compound  space group  case  method  remark  result  experimental value
Ni₆Fe  I4/mmm  -  EAM (force field)  -  bulk elastic modulus 212 GPa  -
Sc₈As₄S₃  C2/m  neutral missing Sc atom (next to 2 As and 3 S), 30-site supercell  r²SCAN+SOC  -  average DOS within approximately ±0.4 eV of the Fermi level 0.372 states/eV per atom  -
tantalum disilicide (TaSi₂)  P3₂12  -  LDA  -  average DOS within approximately ±0.4 eV of the Fermi level 0.303 states/eV per atom  -
Ni₂RhNb  Pmmn  (001) slab, 4.6 Å slab  MACE-MPA-0 (machine-learned potential)  -  surface energy σ 2.3 J/m^2  -
CrTi3C2N2  P4mm  P substituting for C (next to 1 Cr and 5 Ti), 1 in 8  HSE06  -  average DOS within approximately ±0.4 eV of the Fermi level 0.173 states/eV per atom; spin polarisation near the Fermi level -5.92 %; net spin magnetization integrated over the cell 0.159 μB; maximum local spin moment 2.523 μB  -
Co₃MoSi₄  R3  Al at the Si position (next to 6 Co, 1 Mo and 6 Si), 1 out of 16  r2SCAN  -  average DOS within approximately ±0.4 eV of the Fermi level 0.700 states/eV per atom  -
In3Au2Sb5  C2/m  -  r2SCAN  -  E_f 0.0 eV atom⁻¹  -
NiPdNa₂O₄  P2/m  -  PBEsol  -  average DOS within approximately ±0.4 eV of the Fermi level 0.351 states/eV per atom; spin polarisation near the Fermi level 26.90 %; VRH shear modulus G 60.13 GPa; polycrystalline Young's modulus (Hill) 154.5 GPa; maximum local spin moment 1.409 μB; Hill-averaged Poisson ratio 0.284  -
Hg₂La  P6/mmm  -  r2SCAN  -  atomic volume 27 Å³/atom  volume 25.83 Å³/atom (diffraction)
LuKO₂  P6₃/mmc  -  HSE06  -  E_f -2.8 eV atom⁻¹  -
CoPTe  P21/c  (110) surface, 12.2 Å film  r2SCAN  -  computed band gap 0.0 eV  -
NiRu₄Hf₅  P4/mmm  (110) slab, 6.8 Å slab  PBEsol  doubtful  average DOS within approximately ±0.2 eV of the Fermi level 0.643 states/eV per atom  -
Cu4MnSe4  I-42m  -  PBEsol+DMFT  -  highest long-lived on-site d-electron moment in the paramagnetic (PM) phase 3.780 μB; maximum short-time (τ = 0) d-shell moment 3.917 μB  -
In5AlAs6  P-1  neutral In vacancy (site 3 of 3), 36-atom cell, from the pure elements  r2SCAN  -  defect formation energy 1.4 eV  -
Tl₂SrO₂  R3̄m  -  HSE06+D3(BJ)  -  computed maximum gap around the Fermi energy 2.420 eV; computed ε(lowest unoccupied) − ε(highest occupied) 2.420 eV  -
SnIrTiLi  F4̄3m  -  PBEsol  -  median energy of optical transitions 2.956 eV  -
NiSc₂As  Amm2  (010) slab, 3.7 Å slab  LDA  doubtful: it includes the strain energy of another functional's geometry  surface energy σ 1.7 J/m^2  -
GaInLi₂Se₄  I4̄  Pb at the Ga position, 1 out of 5  HSE06  -  computed maximum gap around the Fermi energy 1.098 eV; computed ε(lowest unoccupied) − ε(highest occupied) 0.739 eV; net spin magnetization integrated over the cell 1 μB; maximum local spin moment 0.148 μB  -
AlHf₄C₂Se  P6̄m2  Te at the Se position, 1 out of 4  OFR2  -  average DOS within approximately ±0.4 eV of the Fermi level 0.247 states/eV per atom  -
GaSiGe2C3N  Pm  -  HSE06  -  crystal density 5.369 g/cc; average nearest-neighbor distance 1.910 Å; lattice constant a 5.205 Å; cell length b 3.173 Å; c-axis lattice parameter 5.488 Å; conventional-cell β 90.18 degrees  -
Zn4Se3Te  Pmm2  -  r²SCAN+rVV10+SOC  -  computed maximum gap around the Fermi energy 1.465 eV; computed ε(lowest unoccupied) − ε(highest occupied) 1.465 eV  -
W₃NbSe₄Te₄  P3m1  -  rev-vdW-DF2  doubtful  average DOS within approximately ±0.4 eV of the Fermi level 0.273 states/eV per atom  -
In₂Au  Fm3̄m  As at the Au position, 1 out of 8  HSE06  -  average DOS within approximately ±0.4 eV of the Fermi level 0.302 states/eV per atom  -
MgNbCo2  Fm-3m  (110) surface, 8.4 Å film  PBEsol  -  total magnetic moment per atom 0.0 μB per atom  -